{"compound": "ZnReF6", "space_group": "R-3", "system": "(11-20) surface, 5.2 Å film", "method": "HISS", "maximum atom-resolved spin moment [μ_B]": 1.715}
{"compound": "GaCuZr(010)", "space_group": "Pnma, orthorhombic", "system": "8.3 Å slab", "method": "r2SCAN+rVV10", "surface energy σ [J/m^2]": 2.2}
{"compound": "Ta2TiK3O9", "space_group": "P-3m1, trigonal", "system": "neutral vacant Ta site, supercell of 30 atoms", "method": "r2SCAN meta-GGA", "remark": "doubtful: the cell, or its vacuum, may be too small for this result", "density of electronic states g(E) within roughly 0.4 eV on either side of the Fermi level [states/eV per atom]": 0.360}
{"compound": "ZnSc3N", "space_group": "Imma, orthorhombic", "system": "neutral Zn-on-N antisite, supercell of 30 atoms", "method": "r2SCAN meta-GGA", "total magnetic moment per cell [μ_B]": 0.941, "maximum atom-resolved spin moment [μ_B]": 0.086}
{"compound": "Ca2Ti2SnO8", "space_group": "C2/m", "system": "(110) surface, 15.8 Å film", "method": "SevenNet-0 (machine-learned potential)", "surface energy σ [J/m^2]": 0.7}
{"compound": "Ag6Au2Sb", "space_group": "Immm, orthorhombic", "method": "PET-MAD-S 1.6 (machine-learned potential)", "cell volume per atom [Å3/atom]": 18}
{"compound": "silver selenite", "space_group": "P2_1/c, monoclinic", "system": "P-on-O substitution (site 3 of 3), 8.33% P-doped", "method": "HSE06 hybrid DFT", "remark": "doubtful: the cells may be in different spin or electronic states, so their differences needn't come from the stated change", "calculated width of the largest electronic gap close to EF [eV]": 2.076, "calculated energy gap between occupied and unoccupied states [eV]": 0.000, "measured": "undoped Ag2SeO3 (P21/c): band gap 3.72 eV (powder, diffuse reflectance)"}
{"compound": "Al2ScYN4", "space_group": "R3m, rhombohedral", "method": "PET-OMat-S (machine-learned potential)", "c44 [GPa]": 125.3, "Poisson's ratio (Voigt–Reuss–Hill average)": 0.236, "polycrystalline P-wave velocity [km s⁻¹]": 8.774, "S-wave velocity of the polycrystalline material [km s⁻¹]": 5.159, "elastic Debye temperature θD [K]": 771.3}
{"compound": "Ni2SnSe3(0001)", "space_group": "P-3m1, trigonal", "system": "5.1 Å slab", "method": "WC", "remark": "doubtful: it includes the strain energy of another functional's geometry", "surface energy σ [J/m^2]": 0.4}
{"compound": "UPd2Al3", "space_group": "P6/mmm", "system": "neutral Pd-on-U antisite, 36-atom cell, from the pure elements", "method": "BEEF-vdW", "remark": "not the ground state; doubtful: it includes the strain energy of another functional's geometry", "formation enthalpy [eV]": 1.0}
{"compound": "V5GaAl2", "space_group": "I4/mmm", "system": "(100) surface, 7.3 Å film", "method": "HSE06 hybrid DFT", "density of electronic states g(E) within roughly 0.2 eV on either side of the Fermi level [states/eV per atom]": 0.493}
{"compound": "Ag2MgBa3(110)", "space_group": "P4/mmm, tetragonal", "system": "5.7 Å slab", "method": "HSE06 hybrid DFT", "calculated band gap [eV]": 0.0}